1. C2Na2Pd in P-3m1, biaxially strained by +2.4% in the (0001) plane, cell otherwise fixed: DFT-PBEsol (remark: doubtful) static dielectric constant 13.2
2. Sr2TiNbO6 in Fm-3m: LAK density of states within about 0.2 eV of the Fermi level 0.214 states/eV per atom
3. cubic strontium tin oxide in Pm-3m: PET-OMAD-S (machine-learned potential) volume 13.4 Å³/atom; vs experiment: SrSnO3 (Pnma): volume = 13.07 Å³/atom (diffraction)
4. Cd2Te3Zn in Imm2, ε_biax = -1% in the (010) plane: DFT-PBEsol volume 31.6 Å³/atom
5. delafossite CuInO2 in R-3m: DFT (LDA) lowest optical phonon at the zone centre (negative if imaginary) 128.6 cm⁻¹
6. GeO6Si2 in C2, ε_biax = -2% in the (001) plane: HSE06@PBE calculated smallest direct gap 6.898 eV
7. cubic BaZrO3 in Pm-3m, -1.2% uniaxial strain along [111]: DFT (LDA) hole mass (harmonic mean over directions) 1.198 m_e, energy relative to the unstrained cell 1.557 meV/atom, uniaxial stress, positive in tension -2.778 GPa
8. InN4Sc2Y in I-4m2: DFT-PBE mean electron effective mass 0.31 m_e
9. MoSSe in P63mc: rev-vdW-DF2 lowest optical phonon at the zone centre (negative if imaginary) 28.31 cm⁻¹
10. Al2As6GaIn3 in P3m1: DFT-PBEsol formation energy -0.27 eV/atom
11. MoSi4Ti in Cmme: DFT-PBE density 5.085 g/cm³, mean distance to the nearest neighbour 2.631 Å, lattice constant a 4.552 Å, lattice constant b 8.039 Å, lattice constant c 9.145 Å, mean distance from the Ti site to its 10 nearest neighbours 2.658 Å
12. diarsenic pentaselenide in Fdd2: DFT-PBEsol mean electron effective mass 0.54 m_e
13. rock-salt indium mononitride in Fm-3m, lattice parameters set to ScN values: DFT (LDA) Poisson's ratio (Hill average) 0.297, longitudinal speed of sound in a polycrystal 7.457 km/s, transverse speed of sound in a polycrystal 4.004 km/s, elastic Debye temperature 600.4 K; vs experiment: unstrained InN (wurtzite, P63mc): Debye temperature = 660 K (calorimetric, calorimetry)
14. AlAs5Ga5P in P3m1: DFT-PBEsol lowest optical phonon at the zone centre (negative if imaginary) 37.80 cm⁻¹
15. Cr3MnSe4 in P2/m, under uniaxial strain of +3.6% in the [100] direction: DFT-HSE06 largest spin moment on one atom 4.318 μB
16. Ag2PdSn in Pm, on the lattice of Ag2NiSn: DFT-PBE mean distance to the nearest neighbour 2.733 Å, mean distance from the Pd site to its first shell of neighbours 2.855 Å
17. HfO9Pb3Ti2 in Cmmm, P = 4 GPa: PET-MAD-S 1.6 (machine-learned potential) volume 12.6 Å³/atom
18. Pb3Se3SnTe in Cm: DFT-PBE lowest optical phonon at the zone centre (negative if imaginary) 15.72 cm⁻¹
19. SSeZn2 in P3m1, uniaxial strain ∥ [11-20]: +2%, transverse dimensions constant: DFT-PBE calculated band gap 1.29 eV
20. arsenious sulfide, 2D slab: PBE+D3(BJ) ionization energy 5.43 eV
21. BaO4Sn3 in Cm: DFT (LDA) formation energy -1.79 eV/atom
22. PbSc2TiO6 in R32, at 9 GPa: DFT-PBE volume 12.2 Å³/atom
23. copper(I) gallium oxide in P4mm: PBE+D3(BJ) density of states within about 0.2 eV of the Fermi level 0.353 states/eV per atom, mean Fermi velocity 5.218 10⁵ m/s, elastic constant C11 102.8 GPa, elastic constant C12 121.4 GPa, elastic constant C13 1.54 GPa, elastic constant C33 45.36 GPa
24. NbSeTe, 2D slab: DFT-PBE density of states within about 0.2 eV of the Fermi level 0.956 states/eV per atom
25. Al2B3GaP6 in P3m1: MACE-MPA-0 (machine-learned potential) bulk modulus 87 GPa
26. N5Nb4Ti in I4/mmm, ε_biax = +1% in the (100) plane: DFT-PBE volume 10.7 Å³/atom
27. Cs2INRb2 in Pm: DFT-PBEsol volume 52.7 Å³/atom
28. Ta3Nb4N7 in I4/mmm, I4/mmm order with 38% unlike pairs: DFT-PBE formation energy -0.96 eV/atom
29. InGaSe2, sheet: DFT-r2SCAN mean electron effective mass 0.17 m_e
30. CrMo2N4W in P3m1, under uniaxial strain of -4.5% in the [0001] direction: DFT-r2SCAN calculated band gap 0.00 eV
31. Cl5K2Na3 in I4/mmm: DFT-r2SCAN static dielectric constant 8.1
32. Fe4ScY in F-43m: DFT-r2SCAN net magnetic moment 1.10 μB/atom